Calculated properties

At the r2SCAN level, Hf3SnO8 (I-42m) shows an average volume per atom of 11 Å³ per atom.

At the r2SCAN level, MgVAsO6 (Cm) (remark: doubtful) shows a hole effective mass (harmonic mean over directions) of 4.296 mₑ.

At the r2SCAN level, tetragonal B2Nb2Ta (#127) (+1.5% biaxial strain in the (001) plane) shows an average volume per atom of 13 Å³ per atom.

According to r2SCAN, rhombohedral Al3PtRu4Ti2 (#160) (+3% uniaxial strain along [0001]) has a calculated Eg of 0.0 eV.

According to PET-OMAD-S (machine-learned potential), monoclinic Cd2S3Se3Sn4 (#10) (+3% biaxial strain in the (100) plane) has a strain energy Es of 9.666 meV/atom and a half-trace of the in-plane stress tensor (compression negative) of 2.143 GPa.

At the MACE-MPA-0 (machine-learned potential) level, monoclinic Ba2O9Pb3Sr (#6) shows an isotropic shear modulus μ (Hill approximation) of 22.26 GPa, an E_VRH of 61.74 GPa, a Poisson's ratio (Voigt–Reuss–Hill average) of 0.387, a longitudinal wave speed cL in a polycrystal of 3.970 km s⁻¹, a speed of sound (shear waves, polycrystal) of 1.705 km s⁻¹ and a ΘD (elastic) of 226.2 K.

According to PBE, hexagonal Co2GeNiSi (#187) (-1.5% biaxial strain in the (0001) plane) has an electronic density of states near the Fermi level (within about 0.2 eV) of 0.812 states/eV per atom, a strain energy Es of 7.033 meV/atom and a half-trace of the in-plane stress tensor (compression negative) of -6.385 GPa.

Measurements on unstrained WO3 (P21/c) find an electron mass of 0.9 m_e (298 K, approximate value). According to r2SCAN, WO3 (P4/nmm) (-1% biaxial strain in the (001) plane) (remark: doubtful) has a me* of 0.28 mₑ.

According to EAM (force field), orthorhombic Fe3Ni5Pt4 (#47) has a K0 of 193 GPa.

According to PBE, trigonal LiNaOS (#156) (at 20 GPa) has a length of lattice vector a of 3.597 Å, a c-axis length of 8.658 Å, a density ρ of 2.669 g/cc, an average nearest-neighbour interatomic distance of 1.870 Å, a minimum first-shell distance around Na of 2.095 Å and a longest Na–neighbour distance in the first coordination sphere of 2.496 Å.

At the r2SCAN level, monoclinic CdMg4O6Zn (#6) (+1% biaxial strain in the (001) plane) shows a strain energy Es of 2.101 meV/atom and a half-trace of the in-plane stress tensor (compression negative) of 3.369 GPa.

According to PBE, Ti2Ru3Al3 (P-4m2) (+0.8% biaxial strain in the (100) plane) has a c-axis length of 8.221 Å, a density ρ of 6.782 g/cc, an average nearest-neighbour interatomic distance of 2.662 Å, a minimum first-shell distance around Ti of 2.645 Å, a longest Ti–neighbour distance in the first coordination sphere of 2.954 Å and a lattice strain perpendicular to the (100) planes of -1.186 %.

According to optB88-vdW, TaSi2C3 (P3m1) (-2.4% biaxial strain in the (0001) plane) has an electronic density of states near the Fermi level (within about 0.4 eV) of 0.224 states/eV per atom.

According to PBE+D3(BJ), a two-dimensional (2D) nanosheet of AsSSbTe2 (remark: doubtful: the k-points may have missed a band edge, or a crossing of bands) has an E_vac − E_CBM of 5.0 eV.

At the MACE-MPA-0 (machine-learned potential) level, hexagonal GePd6Si2 (#189) shows a min. optical phonon freq. at Γ (imag. as negative) of 27.65 cm^-1.

At the PBE level, CoNiGeSi (Pm) shows an enthalpy of formation of -0.4 eV atom⁻¹.

At the PET-OMAD-S (machine-learned potential) level, rhombohedral BiLi2NbO6 (#146) (remark: without LO-TO splitting) shows an ω_max(Γ) of 751 cm^-1.

At the LDA level, tetragonal FeGa2Te4 (#111) (+2% biaxial strain in the (001) plane) shows a magnetic moment per atom of 0.0 μB/atom.

At the PBEsol level, trigonal Cd2MgTe4Zn (#156) (remark: doubtful) shows a ⟨ε∞⟩ of 7.943 and a directionally averaged long-wavelength refractive index of 2.818.

At the PBE level, orthorhombic FInO (#70) (+2.25% shear strain between [100] and [010]) shows a calculated Eg of 1.5 eV.

According to SevenNet-l3i5 (machine-learned potential), tetragonal B4Cr4FeMn (#83) has an average volume per atom of 9 Å³ per atom.

At the PBEsol level, monoclinic GeNi4Si3 (#6) (-2.4% biaxial strain in the (010) plane) shows a longest Ge–neighbour distance in the first coordination sphere of 2.732 Å and a lattice strain perpendicular to the (010) planes of 3.183 %.

Experimentally, BN (F-43m) has a volume of 5.91 Å³/atom (diffraction). At the PET-OMat-S+D3(BJ) (machine-learned potential) level, wurtzite BN shows an average volume per atom of 6 Å³ per atom.

According to LDA, La2RuCoO6 (Fm-3m) has a min. optical phonon freq. at Γ (imag. as negative) of -202.7 cm^-1.

According to PET-OMat-S (machine-learned potential), tetragonal GaIn2Sb3 (#119) (+1% biaxial strain in the (001) plane) has a strain energy Es of 1.042 meV/atom and a half-trace of the in-plane stress tensor (compression negative) of 0.486 GPa.

According to PBEsol, rhombohedral CdMgS2 (#160) (+3% biaxial strain in the (10-10) plane) has an average volume per atom of 24 Å³ per atom.

According to HSEsol, SiSn (F-43m) has a calculated minimum direct band gap of 1.284 eV.

At the PBEsol level, WMoO5 (Amm2) shows an electronic density of states near the Fermi level (within about 0.2 eV) of 0.303 states/eV per atom.

According to PBE, orthorhombic CdCoF4 (#65) (+4.5% shear strain between [001] and [100]) has a largest on-site spin moment of 2.853 Bohr magnetons.

According to PBE, monoclinic AlO6Sc3 (#8) has a minimum first-shell distance around O of 1.851 Å and a longest O–neighbour distance in the first coordination sphere of 2.386 Å.

According to PBE, cubic BiDyPt (#216) has an average volume per atom of 26 Å³ per atom.

At the RPBE level, orthorhombic S2Zr (#29) (-1.5% uniaxial strain along [100]) shows a hole effective mass (harmonic mean over directions) of 0.439 mₑ.